Computed values

| formula | symmetry | case | experiment | functional | remark | result |
|---|---|---|---|---|---|---|
| gamma-TiCu | P4/nmm, No. 129 | - | - | PBE | - | near-Fermi-level density of states (DOS, window half-width ≈ 0.2 eV) 0.619 states/eV per atom; average v_F 3.677 10⁵ m/s |
| Al | - | biaxial ε_∥ = -0.8%, (111) plane | unstrained Al (Fm-3m): plasma energy = 14.76 eV (Drude fit to measurements, epsilon infinity taken as 1), plasma energy = 15 eV, plasma energy = 12.3 eV (Drude fit to optical data), product of resistivity and mean free path = 7.6 10⁻¹⁶ Ω m² (single crystal, by Fuchs' model, residual resistivity against thickness) | r2SCAN | - | near-Fermi-level density of states (DOS, window half-width ≈ 0.2 eV) 0.355 states/eV per atom; average v_F 15.38 10⁵ m/s; polarization-averaged intraband plasma energy 12.36 eV; free-carrier plasma energy in the ab plane 12.30 eV; ħω_p,c 12.49 eV; orientationally averaged ρλ figure of merit 5.328 10⁻¹⁶ Ω m² |
| body-centered cubic V | - | biaxial ε_∥ = +1.5%, (110) plane | unstrained V (Im-3m): plasma energy = 5.16 eV (Drude fit by eye to infrared optical constants) | PBE | - | near-Fermi-level density of states (DOS, window half-width ≈ 0.2 eV) 1.810 states/eV per atom; average v_F 3.829 10⁵ m/s; polarization-averaged intraband plasma energy 7.978 eV; orientationally averaged ρλ figure of merit 3.544 10⁻¹⁶ Ω m²; strain energy per atom 3.009 meV atom⁻¹; mean in-plane normal stress in the tension-positive convention 2.244 GPa |
| cubic Laves phase SrIr2 | - | under biaxial strain of +3% in the (001) plane, other dimensions fixed | - | LDA | - | near-Fermi-level density of states (DOS, window half-width ≈ 0.2 eV) 1.152 states/eV per atom |
| Ru3Al | Pm-3n, No. 223 | - | - | PBE | doubtful | near-Fermi-level density of states (DOS, window half-width ≈ 0.2 eV) 1.168 states/eV per atom |
| L12 Pt3Sn | Pm-3m | at 9 GPa | - | LDA | - | near-Fermi-level density of states (DOS, window half-width ≈ 0.2 eV) 0.288 states/eV per atom; average v_F 3.300 10⁵ m/s |
| TiPtCoAl | P4mm, No. 99 | - | - | PBEsol | - | near-Fermi-level density of states (DOS, window half-width ≈ 0.2 eV) 0.863 states/eV per atom; average v_F 2.831 10⁵ m/s; elastic constant C11 209.8 GPa; elastic constant C12 210.9 GPa; elastic constant C13 160.4 GPa; elastic constant C33 293.7 GPa |
| A15 Mo3Al | Pm-3n, No. 223 | at a pressure of 6 GPa | - | PBEsol | - | near-Fermi-level density of states (DOS, window half-width ≈ 0.2 eV) 0.398 states/eV per atom |
| HfTiN | Pmn21, No. 31 | - | - | AM05+SOC | - | near-Fermi-level density of states (DOS, window half-width ≈ 0.2 eV) 0.459 states/eV per atom |
| AuPd2In | P3m1, No. 156 | - | - | PBE | - | near-Fermi-level density of states (DOS, window half-width ≈ 0.2 eV) 0.518 states/eV per atom; average v_F 5.396 10⁵ m/s |
| ZrC | Fm-3m, No. 225 | constrained to the TiC lattice | - | LDA+SOC | - | near-Fermi-level density of states (DOS, window half-width ≈ 0.2 eV) 0.125 states/eV per atom |
| ZrHfC | R3m | - | - | PBE | - | near-Fermi-level density of states (DOS, window half-width ≈ 0.2 eV) 0.544 states/eV per atom; average v_F 3.733 10⁵ m/s |
| Hf2TaWN2 | P4mm | - | - | r2SCAN | - | near-Fermi-level density of states (DOS, window half-width ≈ 0.2 eV) 0.802 states/eV per atom |
| MoVC2 | R-3m, No. 166 | - | - | r2SCAN | - | near-Fermi-level density of states (DOS, window half-width ≈ 0.2 eV) 0.549 states/eV per atom; average v_F 5.312 10⁵ m/s |
| KSnP | P63/mmc, No. 194 | - | - | PBEsol+D3 | - | near-Fermi-level density of states (DOS, window half-width ≈ 0.2 eV) 0.536 states/eV per atom |
| rock-salt ScN | Fm-3m | at 4 GPa | - | PBE | - | near-Fermi-level density of states (DOS, window half-width ≈ 0.2 eV) 0.024 states/eV per atom |